DFT results

Calculations on Ca<sub>6</sub>N<sub>3</sub>I<sub>2</sub>Br [P-3m1, no. 164] with r2SCAN yield a calculated minimum direct band gap of 2.82 eV. Calculations on Sr2MnHfO6 [I4/m] with r2SCAN yield a density of 6.85 g/cm³, an energy above the lowest-energy combination of other phases of 3 meV atom⁻¹ and a cohesive energy per atom of 6.16 eV atom⁻¹. With r2SCAN, we obtain for Ti<sub>2</sub>InN MAX phase a r2SCAN square-wire resistivity ρ (w = 8 nm, T = 300 K, any SOC correction included) of 54.5 micro-ohm cm, a Drude transport lifetime τ<sub>tr</sub> at T = 300 K of 12.62 fs, a phonon contribution to the resistivity at 77 K from Ziman's formula with the r2SCAN functional and any spin-orbit coupling (SOC) correction of 2.89 micro-ohm cm, a Drude plasma frequency calculated with r2SCAN of 3.40 eV, a temperature coefficient of the phonon-limited resistivity at 300 K (r2SCAN, with any spin-orbit correction) of 0.424 % per K and a ratio of worst-direction to best-direction resistivity in r2SCAN, after any SOC correction of 1.09. When Rb3YF6 (I4/mmm) is measured, the volume is 20.16 Å³/atom (diffraction). Calculations on Rb<sub>3</sub>YF<sub>6</sub> [P2<sub>1</sub>/c, no. 14] with r2SCAN0 yield a volume of 21 Å3/atom. Calculations on kravtsovite (PdAg<sub>2</sub>S) with r2SCAN yield a density of 8.44 g/cm³, an energy above the lowest-energy combination of other phases of 40 meV atom⁻¹, a cohesive energy per atom of 3.38 eV atom⁻¹ and a D(E<sub>F</sub>) of 0.10 per eV per atom. With r2SCAN, we obtain for a (100) slab of CaNbO<sub>4</sub> [P2<sub>1</sub>/c, no. 14] (remark: perhaps lowered by a distortion) an E<sub>surf</sub> of 1.1 J/m². With phonons alone in r2SCAN, at 300 K, we obtain for Y<sub>3</sub>Mg<sub>2</sub>Pd<sub>3</sub> [P6<sub>3</sub>/mcm, no. 193] an electron λ<sub>mfp</sub> (300 K, r2SCAN, any SOC correction applied) of 3.9 nm and a ρ<sub>ph</sub>(300 K) of 67.98 micro-ohm cm. With r2SCAN, we obtain for the (30-2) surface of La3BiO6 [P21/c] an E<sub>surf</sub> of 0.6 J/m². With r2SCAN, we obtain for a (10-11) slab of CaAuP [P6<sub>3</sub>/mmc, no. 194] an E<sub>surf</sub> of 0.9 J/m². Experimentally, SiS2 (Ibam) has a density of 2020 kg/m³ (298 K) and a cohesive energy of 4.21 eV per atom (heats of formation). Calculations on silicon disulfide [P2<sub>1</sub>/c, no. 14] with r2SCAN+rVV10 yield a density of 2.24 g/cm³, an energy above the lowest-energy combination of other phases of -427 meV atom⁻¹ and a cohesive energy per atom of 4.40 eV atom⁻¹. With r2SCAN, we obtain for a (102) slab of In<sub>2</sub>VO<sub>5</sub> [Pnma, no. 62] a vacuum work function of 4.5 eV. Calculations on a (110) slab of Sr<sub>2</sub>OsTaO<sub>6</sub> [C2/m, no. 12] with r2SCAN yield a vacuum work function of 3.5 eV. Calculations on TaNb<sub>2</sub>B<sub>2</sub> [P4/mbm, no. 127] with r2SCAN yield a √⟨v_F²⟩ of 6.27 10⁵ m/s, an ω<sub>p</sub>,a of 4.12 eV, a plasma frequency along the b axis of 4.12 eV and an ω<sub>p</sub> (E ∥ c) of 5.47 eV. Measurements on CaHg3 (P63/mmc) find a formation enthalpy of -180 kJ/mol (298 K, Knudsen effusion mass spectrometry). Calculations on CaHg<sub>3</sub> [P6<sub>3</sub>/mmc, no. 194] with r2SCAN yield a formation energy from the elements of -0.4 eV atom⁻¹. With r2SCAN+D4, we obtain for WTeS [P-3m1] a bulk elastic modulus of 47 GPa. With r2SCAN with the coupling to phonons, we obtain for V<sub>2</sub>RuC [P6<sub>3</sub>/mmc, no. 194] an electronic heat capacity coefficient γ<sub>el</sub> (r2SCAN functional) of 11.49 mJ/(mol K²). With r2SCAN, for the best-conducting or the mean polarisation, we obtain for Hf<sub>2</sub>CoCuGe<sub>2</sub> [P3m1, no. 156] a photon energy at which the imaginary part of the interband dielectric function reaches 1 (highest-conductivity polarization or polarization average) of 0.57 eV. Experimentally, CdTiO3 (R-3) has a formation enthalpy of -1186.6 kJ/mol (hexagonal, 298 K). With HSE06, we obtain for ilmenite cadmium titanate a formation energy from the elements of -2.4 eV atom⁻¹. Calculations on a (120) slab of Nb<sub>5</sub>Sb<sub>4</sub> [I4/m, no. 87] with PBEsol yield a vacuum work function of 4.6 eV. Calculations on Y2SiTe [R-3m] with r2SCAN yield a phonon MFP at 50% of cumulative κ<sub>L</sub> at 300 K from the Boltzmann transport equation with r2SCAN of 42.7 nm, a Γ<sub>4ph</sub>/Γ<sub>total</sub> of heat-carrying phonons at 300 K (r2SCAN, BTE) of 13.5 % and a bulk-normalised phonon thermal conductivity κ<sub>ph</sub>/κ<sub>ph</sub>,bulk at grain size d = 50 nm and T = 300 K (r2SCAN) of 53.2 %. With r2SCAN, we obtain for Ti<sub>6</sub>C<sub>3</sub>O<sub>2</sub> [C2/m, no. 12] a modulus of rigidity (G) of 137 GPa and a tensile modulus of 337 GPa. Calculations on TmCuTe<sub>2</sub> [P3m1, no. 156] with r2SCAN yield a bulk elastic modulus of 56 GPa. Calculations on ordered Ge<sub>0.125</sub>Si<sub>0.875</sub>O<sub>2</sub> [Immm, no. 71] with strained cells' stresses (r2SCAN) yield a longitudinal elastic stiffness given to AMSET of 587 GPa. Calculations on Ag2HgGeSe2S2 [C2] with r2SCAN+rVV10 yield a formation energy from the elements of -0.3 eV atom⁻¹. With r2SCAN+U, we obtain for a (0001) slab of NiAsO<sub>3</sub> [P-31m, no. 162] an E<sub>vac</sub> − E<sub>VBM</sub> of 5.9 eV. Calculations on Ti<sub>2</sub>W<sub>2</sub>C<sub>3</sub> [R-3m, no. 166] with r2SCAN yield a calculated band gap of 0.0 eV. With r2SCAN, we obtain for La<sub>5</sub>Pb<sub>3</sub>P [P6<sub>3</sub>/mcm, no. 193] a volume of 33 Å3/atom. With r2SCAN, we obtain for Cu<sub>2</sub>ZnSnSeS<sub>3</sub> [Cm, no. 8] an electron-phonon coupling strength calculated with r2SCAN at a hole concentration of 0.1 per atom of 0.22, an Allen–Dynes log-average phonon frequency (0.1 holes/atom, r2SCAN) of 13.8 meV, a superconducting T<sub>c</sub> from an anisotropic r2SCAN calculation at a hole concentration of 0.1 per atom of 0.0 K and a SC transition temperature (r2SCAN, hole-doped, 0.1 h⁺/atom) of 0.0 K. Calculations on GaAl<sub>2</sub>N<sub>3</sub> [Cm, no. 8] with r2SCAN yield a volume of 11 Å3/atom. Calculations on ordered AgInTe<sub>1.5</sub>S<sub>0.5</sub> [C2, no. 5] with r2SCAN+rVV10 yield a phononic thermal conductivity κ<sub>ph</sub> parallel to the crystallographic a axis at 300 K from the BTE at the r2SCAN level of 0.84 W/m·K, a lattice thermal cond. κ<sub>latt</sub> ∥ b (T = 300 K, r2SCAN, Boltzmann eq.) of 0.88 W/m·K, a κ<sub>L</sub>,c(300 K) from DFT (r2SCAN) + phonon BTE of 0.75 W/m·K, a phonon MFP at 50% of cumulative κ<sub>L</sub> at 300 K from the Boltzmann transport equation with r2SCAN of 30.9 nm, a direction-averaged phonon thermal conductivity of the isotopically pure crystal at 300 K from the Boltzmann transport equation with r2SCAN of 0.80 W/m·K and a 4-phonon to total scattering rate ratio τ<sub>4ph</sub>⁻¹/τ<sub>tot</sub>⁻¹ for heat-carrying modes at 300 K (r2SCAN with dispersion correction) of 29.1 %. Calculations on AcIr<sub>3</sub>Ga<sub>2</sub> [P6/mmm, no. 191] with anisotropic Eliashberg theory in r2SCAN yield an anisotropic Migdal–Eliashberg critical temperature T<sub>c</sub> calculated with r²SCAN of 4.9 K. In the lab, CrVO4 (C2/m) shows a volume of 11.66 Å³/atom (293 K, diffraction). With r2SCAN, we obtain for alpha-MnMoO4-type chromium vanadate [C2/m, no. 12] a volume of 12 Å3/atom.